First-principles data

We ran r2SCAN on ordered KMg$_{0.5}$Zn$_{0.5}$F$_3$ (Fm$\bar{3}$m) and found that its net spin moment is 0.00 Bohr magnetons per atom.

When N$_4$TaZr$_4$ (I4/m) is calculated with r2SCAN, the net spin moment is 0.00 Bohr magnetons per atom.

When gadolinium chromate(V) zircon is calculated with r2SCAN (remark: the magnetic order is undecided), the net spin moment is 0.17 Bohr magnetons per atom. As measured, it has a saturation moment per atom of 1.312 μB (powder, 4 K, SQUID magnetometry at 9 T).

We ran HSE06 on Bi$_5$NaNb$_4$O$_{18}$ (Cm) and found that its net spin moment is 0.00 Bohr magnetons per atom.

We ran r2SCAN+rVV10 on RuSi$_2$ (Cmce) and found that its net spin moment is 0.00 Bohr magnetons per atom.

We ran r2SCAN+rVV10 on AlBa$_2$NdO$_5$ (P2$_1$) (remark: 4f moments left out) and found that its net spin moment is 0.00 Bohr magnetons per atom.

When rock-salt titanium carbide is calculated with r2SCAN, the net spin moment is 0.00 Bohr magnetons per atom.

When CeCrB<sub>2</sub>O<sub>6</sub> (R-3, rhombohedral) is calculated with r2SCAN+U, the net spin moment is 0.40 Bohr magnetons per atom.

We ran r2SCAN on CaPtSn (Pnma) and found that its net spin moment is 0.00 Bohr magnetons per atom.

When PdBi (P63/mmc) is calculated with r2SCAN, the net spin moment is 0.00 Bohr magnetons per atom.

We ran r2SCAN+rVV10 on L10 CoPt (P4/mmm) and found that its net spin moment is 1.23 Bohr magnetons per atom. When it is measured, the net moment is 1.2 μB/atom.

We ran r2SCAN+rVV10 on Cd$_3$SSe$_2$ (Cmc2$_1$) and found that its net spin moment is 0.00 Bohr magnetons per atom.

When CsCu$_2$Lu$_3$Te$_6$ (P$\bar{3}$m1) is calculated with r2SCAN+rVV10, the net spin moment is 0.00 Bohr magnetons per atom.

When SrAg2GeS4 (I222) is calculated with r2SCAN+rVV10, the net spin moment is 0.00 Bohr magnetons per atom.

When YRh2Sn (I4/mmm) is calculated with r2SCAN, the net spin moment is 0.00 Bohr magnetons per atom.

When ordered ZnSiSb$_{0.5}$As$_{1.5}$ (C2) is calculated with r2SCAN+rVV10, the net spin moment is 0.00 Bohr magnetons per atom.

When CoRh$_4$ (R$\bar{3}$m) is calculated with r2SCAN, the net spin moment is 0.48 Bohr magnetons per atom.

When AgC$_3$N$_3$O (Pbca) is calculated with r2SCAN+rVV10, the net spin moment is 0.00 Bohr magnetons per atom.

When MgO$_{24}$Pb$_7$Ti$_8$ (Pm$\bar{3}$m) is calculated with HSE06, the net spin moment is 0.00 Bohr magnetons per atom.

We ran r2SCAN on hexagonal zinc telluride (P6$_3$mc) and found that its net spin moment is 0.00 Bohr magnetons per atom.

We ran r2SCAN on δ-tungsten carbide and found that its net spin moment is 0.00 Bohr magnetons per atom.

We ran r2SCAN on AlAuZr (P6$_3$mc) and found that its net spin moment is 0.00 Bohr magnetons per atom.

When Cs2TiS3 (Cmcm) is calculated with r2SCAN, the net spin moment is 0.00 Bohr magnetons per atom.

We ran r2SCAN on Nb4GaB (Cmcm) and found that its net spin moment is 0.00 Bohr magnetons per atom.

When Lu$_{12}$O$_{28}$PSb$_3$ (C2/m) is calculated with r2SCANh, the net spin moment is 0.00 Bohr magnetons per atom.

When Cr$_3$FO$_{12}$Sr$_5$ (P6$_3$) is calculated with r2SCAN+U (remark: the magnetic order is undecided), the net spin moment is 0.14 Bohr magnetons per atom.

We ran r2SCAN on Al$_5$Cu$_3$Y$_2$ (Ibam) and found that its net spin moment is 0.00 Bohr magnetons per atom.

When BO$_3$SbSr$_3$ (P6$_3$/mmc) is calculated with HSE06, the net spin moment is 0.00 Bohr magnetons per atom.

When Co$_5$Cr (Amm2) is calculated with r2SCAN, the net spin moment is 0.95 Bohr magnetons per atom.

When AlB$_4$Ti$_3$ (Pmmm) is calculated with r2SCAN, the net spin moment is 0.00 Bohr magnetons per atom.

When Y4Ni3Zn (Pm) is calculated with r2SCAN, the net spin moment is 0.00 Bohr magnetons per atom.

When N$_3$Sc$_2$Y (P$\bar{3}$m1) is calculated with HSE06, the net spin moment is 0.00 Bohr magnetons per atom.